Computed values

Within r2SCAN meta-GGA, AlZr₂Hf (space group No. 123) (remark: without LO-TO splitting) is found to have a highest optical phonon frequency at Γ of 251 cm-1.
Within r2SCAN meta-GGA, AlGa₂MgBa (space group No. 119) is found to have a volume of 23.9 Å³ per atom.
B₇NP₆ (space group No. 119) (-3.6% strain along [001], no Poisson relaxation) was studied in PET-MAD-S 1.6 (machine-learned potential), where its E_strained − E_unstrained equals 16.80 meV/atom and its axial stress under uniaxial loading (tensile positive) equals -13.85 GPa.
Within r2SCAN meta-GGA, Ga₃BP₃Sb (space group No. 156) is found to have a calculated energy band gap of 0.00 eV.
Al₂NaS₃I (space group No. 8) (biaxially strained by -1.5% in the (001) plane) was studied in r2SCAN meta-GGA, where its volume equals 26.0 Å³ per atom.
CuRu₅W₂ (space group No. 38) was studied in HSE06 hybrid DFT (remark: doubtful: it includes the strain energy of another functional's geometry), where its formation energy from the elements equals 0.00 eV/atom.
Within r2SCAN meta-GGA, InBr₂I (space group No. 194) (remark: doubtful) is found to have a calculated energy band gap of 1.29 eV.
NiBaSi (space group No. 129) was studied in HSE06 hybrid DFT, where its volume equals 27.1 Å³ per atom.
Within PET-MAD-S 1.6+D3(BJ) (machine-learned potential), SnCdLi₂Te₄ (space group No. 82) is found to have an elastic constant C44 of 15.87 GPa, a max. Γ phonon freq. (computed cell) of 345.1 cm-1, a Poisson's ratio from the Hill-averaged bulk and shear moduli of 0.318, a longitudinal sound speed in the polycrystalline material of 2.928 km s⁻¹, a speed of sound (shear waves, polycrystal) of 1.514 km s⁻¹ and a ΘD (elastic) of 158.5 K.
Within MACE-MPA-0 (machine-learned potential), Sn₄AuCuPd₄ (space group No. 12) is found to have a bulk elastic modulus of 85 GPa.
Within HSEsol, ZnBa₄ (space group No. 87) is found to have an average DOS within approximately ±0.2 eV of the Fermi level of 0.948 states/eV per atom.
Within HISS, α-ZnP₂ (space group No. 96) (biaxially strained by +2% in the (001) plane) is found to have a calculated energy band gap of 2.39 eV. Experimentally, unstrained ZnP2 (P41212) has a band gap of 2.21 eV (optical spectra).
Cs2HgTe (space group Fm-3m) was studied in DSH, where its calculated lowest direct band-gap energy E_dir equals 3.056 eV.
LiBaSH (space group P4/nmm) was studied in DFT-LDA, where its hole effective mass (harmonic mean over directions) equals 0.563 m₀, its Voigt–Reuss–Hill shear modulus equals 18.19 GPa, its modulus of elasticity (Hill average) equals 47.06 GPa, its elastic constant C11 equals 77.80 GPa and its elastic constant C12 equals 61.83 GPa.
Hg₂PbS₃ (space group No. 9) was studied in r2SCAN meta-GGA, where its hole effective mass (harmonic mean over directions) equals 0.974 m₀.
Within r2SCAN meta-GGA, WP2 (space group Cmc21) (-2% biaxial strain in the (001) plane) is found to have a distance from phosphorus to the furthest atom in its first coordination sphere of 2.150 Å and an out-of-plane strain ε⊥ for the (001) orientation of 1.377 %.
Within r2SCAN meta-GGA, Al₄CN₂O (space group No. 121) (external pressure of 3 GPa) (remark: without LO-TO splitting) is found to have a highest optical phonon frequency at Γ of 857 cm-1.
Within rSCAN, Ba2RuTlO6 (space group Fm-3m) (on the lattice of Ba2RuAlO6) is found to have a highest spin magnetic moment among all atomic sites of 1.974 μB.
Ta2AuSi (space group P4/mmm) was studied in HSEsol, where its calculated energy band gap equals 0.00 eV.
Au₂YSi₂ (space group No. 139) (with the lattice vectors of YCu₂Si₂) was studied in GGA-PBEsol, where its frequency of the lowest Γ-point optical mode (negative values denote imaginary frequencies) equals 82.41 cm-1.
Within rev-vdW-DF2, SbTeCl (space group P63mc) is found to have a formation energy from the elements of -0.53 eV/atom.
Within PET-OMat-S (machine-learned potential), SnAlCuSe₄ (space group No. 82) is found to have a volume of 25.8 Å³ per atom.
Al₅GaP₆ (space group No. 25) was studied in GGA-PBEsol, where its bulk elastic modulus equals 87 GPa.
Within GGA-PBEsol, SrAgAsO4 (space group Cmcm) (on the lattice of CaAgAsO4) is found to have a calculated energy band gap of 1.27 eV.